First-principles data

compound; space group; system; experiment; theory; result
orthorhombic V3Ga (vanadium-gallium); No. 65; -; V3Ga (A15 (Cr3Si type), Pm-3n): density = 6.6 g/cm³; PBE; "length of lattice vector a 3.194 Å; b lattice parameter 4.111 Å; c 8.441 Å; density 6.667 g cm⁻³; average nearest-neighbour interatomic distance 2.603 Å; shortest nearest-neighbor distance 2.603 Å"
orthorhombic Sc2AlN3; No. 71; (001) biaxial strain ε = -1.5% (a {110} plane of the underlying cubic structure); -; PBEsol; "length of lattice vector a 3.015 Å; b lattice parameter 4.353 Å; c 9.223 Å"
trigonal MoSSe; No. 164; -; -; PBE+D3(BJ); "length of lattice vector a 3.219 Å; c 12.46 Å; density 6.149 g cm⁻³; average nearest-neighbour interatomic distance 2.445 Å; average spacing between neighboring layers 6.228 Å"
C14 ZrOs2; -; -; a = 5.18 Å (MgZn2 type (C14)); r2SCAN; "length of lattice vector a 5.199 Å; c 8.580 Å"
ZrTa2Nb3N6; Amm2; -; -; PBE; "length of lattice vector a 5.568 Å; b lattice parameter 3.010 Å; c 15.65 Å"
CrOCl; Pmmn; -; a = 3.179 Å (on the paper's own axes), density = 3.5 g/cm³; rev-vdW-DF2; "length of lattice vector a 3.188 Å; b lattice parameter 3.852 Å; c 7.700 Å; density 3.634 g cm⁻³; average nearest-neighbour interatomic distance 2.090 Å; average spacing between neighboring layers 7.700 Å"
TiNbSi4; F222; -; -; PBEsol; "length of lattice vector a 4.780 Å; b lattice parameter 8.247 Å; c 8.578 Å; density 4.971 g cm⁻³; average nearest-neighbour interatomic distance 2.534 Å; avg. distance from Nb to its 10 NNs 2.683 Å"
PbBi; Fm-3m; -; -; PBEsol; "length of lattice vector a 6.409 Å; density 10.50 g cm⁻³; average nearest-neighbour interatomic distance 3.205 Å; shortest nearest-neighbor distance 3.205 Å"
Ag4SO; P-43m; -; -; PBE; "length of lattice vector a 5.110 Å; density 5.966 g cm⁻³; average nearest-neighbour interatomic distance 2.136 Å; avg. distance from Ag to its 2 NNs 2.213 Å"
orthorhombic TiNbGeSi3; No. 21; -; -; PBEsol; "length of lattice vector a 4.820 Å; b lattice parameter 8.654 Å; c 8.332 Å; density 5.689 g cm⁻³; average nearest-neighbour interatomic distance 2.558 Å; avg. distance from Nb to its 10 NNs 2.705 Å"
monoclinic HfTi5N6; No. 10; -; -; r2SCAN; "length of lattice vector a 5.265 Å; b lattice parameter 3.042 Å; c 7.421 Å"
hexagonal TaC (tantalum(IV) carbide); No. 186; P atom occupying a C lattice site (P_{C}) (site 1 of 2), 1 out of 16; -; r2SCAN; "length of lattice vector a 3.453 Å; c 11.11 Å; average nearest-neighbor distance at the 4-coordinate dopant site 2.388 Å; relative change in mean atomic volume 2.786 %"
Hf3TaC4; P4/mmm; Zr substituting for Ta, 1 in 4; -; PBEsol; "length of lattice vector a 3.237 Å; c 9.142 Å; average nearest-neighbor distance at the 6-coordinate dopant site 2.317 Å; relative change in mean atomic volume 0.997 %"
orthorhombic GaAl4As5; No. 44; -; -; LDA; "length of lattice vector a 3.991 Å; b lattice parameter 19.94 Å; c 5.634 Å"
rock-salt cadmium monosulfide; No. 225; Mn atom occupying a Cd lattice site (Mn_{Cd}), 1 out of 16; -; r2SCAN; "length of lattice vector a 5.448 Å; average nearest-neighbor distance at the 6-coordinate dopant site 2.658 Å; relative change in mean atomic volume -0.814 %"
rhombohedral Ca2Mg3In; No. 166; Cd atom occupying a Mg lattice site (Cd_{Mg}), 1 out of 12; -; PBEsol; "length of lattice vector a 6.023 Å; c 15.07 Å; average nearest-neighbor distance at the 6-coordinate dopant site 3.009 Å; relative change in mean atomic volume -0.938 %"